Benchmark for Na3CrP2O8 (C2/c)

Net moment: calculated: r²SCAN 0.214 μB/atom; PBE+U 0.214 μB/atom | experiment: 0.2071 μB (saturation moment per atom, powder, in a saturating field, 1.6 K, pulsed-field magnetisation scaled to SQUID data)